Computed values

optB88-vdW predicts that monoclinic InSbTe4 [C2/m] (remark: without LO-TO splitting) has a highest Γ-point phonon frequency of 136 cm^-1.
HSE06 gives rhombohedral GaCdPSe [R3m] an average volume per atom of 24.1 Å³/atom.
PET-OMat-S (machine-learned potential) gives tetragonal Mg4CdS4Se [I-4m2] ((110) in-plane biaxial strain of -1.5%) an energy difference ΔE with respect to the unstrained lattice of 1.782 meV per atom and an average in-plane stress (tensile positive) of -0.791 GPa.
PBEsol predicts that hexagonal InLuS2 [P63/mmc] has a mh* (harmonic average over directions) of 0.269 mₑ, a GH of 29.48 GPa, an E_Hill of 73.87 GPa, a C11 of 86.61 GPa and a C12 of 26.43 GPa.
PET-MAD-S 1.6 (machine-learned potential) predicts that monoclinic In2Sc3N5 [C2/m] has a lowest zone-center optical phonon frequency (negative if imaginary) of 122.1 cm^-1, an average lattice thermal conductivity at room temperature of 11.71 W/(m K) and an isotropic average of the lattice thermal conductivity tensor at room temperature in the absence of isotopic disorder of 11.72 W/(m K).
PET-OMat-S (machine-learned potential) predicts that orthorhombic MoYN3 [Ama2] (remark: without LO-TO splitting) has a highest Γ-point phonon frequency of 893 cm^-1.
PBEsol gives trigonal CrW2Si2C5 [P3m1] (in the unit cell of W2HfSi2C5) (remark: without LO-TO splitting) a highest Γ-point phonon frequency of 703 cm^-1.
When In2CuCa (Cmcm) at ambient pressure is measured, the volume is 22.09 Å³/atom (diffraction). vdW-DF-cx predicts that orthorhombic In2CuCa [Cmcm] (pressure: 2 GPa) has an average volume per atom of 21.2 Å³/atom.
PBEsol predicts that RuIr5 [Cmmm] has an average DOS within approximately ±0.2 eV of the Fermi level of 0.858 states/eV per atom.
HSE06 predicts that orthorhombic Cu4CaBaSi4 [Cmmm] has a calculated band-gap energy of 0.00 eV.
r2SCAN predicts that tetragonal CdAg2I4 [I-42m] ((100) in-plane biaxial strain of +1.2%) has an energy difference ΔE with respect to the unstrained lattice of 0.473 meV per atom and an average in-plane stress (tensile positive) of 0.163 GPa.
As measured, unstrained MoN (phase not stated) has a density of 9180 kg/m³. r2SCAN predicts that hexagonal MoN [P63/mmc] ((10-10) in-plane biaxial strain of +2.4%) has a c lattice constant of 11.66 Å, a mass per unit volume of 8.847 g/cc, an average nearest-neighbor distance of 2.163 Å, a min. Mo–1NN distance of 2.138 Å, a largest Mo–ligand distance in the first coordination shell of 2.254 Å and a strain perpendicular to the (10-10) plane of -1.457 %.
rVV10 predicts that monoclinic Sn2ZrHfS8 [C2/m] has an average DOS within approximately ±0.4 eV of the Fermi level of 0.169 states/eV per atom, a GH of 19.65 GPa, an E_Hill of 50.04 GPa, a highest phonon frequency at q = 0 for the cell used in the calculation of 317.8 cm^-1, a mixing energy relative to ZrSnS4 and HfSnS4 in the P2/m structure of 0.172 meV per atom and a Poisson's ratio (Hill) of 0.273.
HSE06 predicts that MgCu2Zn3 [P6/mmm] has an average volume per atom of 15.4 Å³/atom.
MS2 predicts that cubic NbO [Pm-3m] (under uniaxial strain of -0.5% in the [111] direction) has an average DOS within approximately ±0.2 eV of the Fermi level of 0.355 states/eV per atom, an energy difference ΔE with respect to the unstrained lattice of 0.348 meV per atom and a σ (uniaxial, tension positive) of -1.527 GPa.
r2SCAN gives orthorhombic NiMgO2 [Pmmm] an average volume per atom of 9.1 Å³/atom.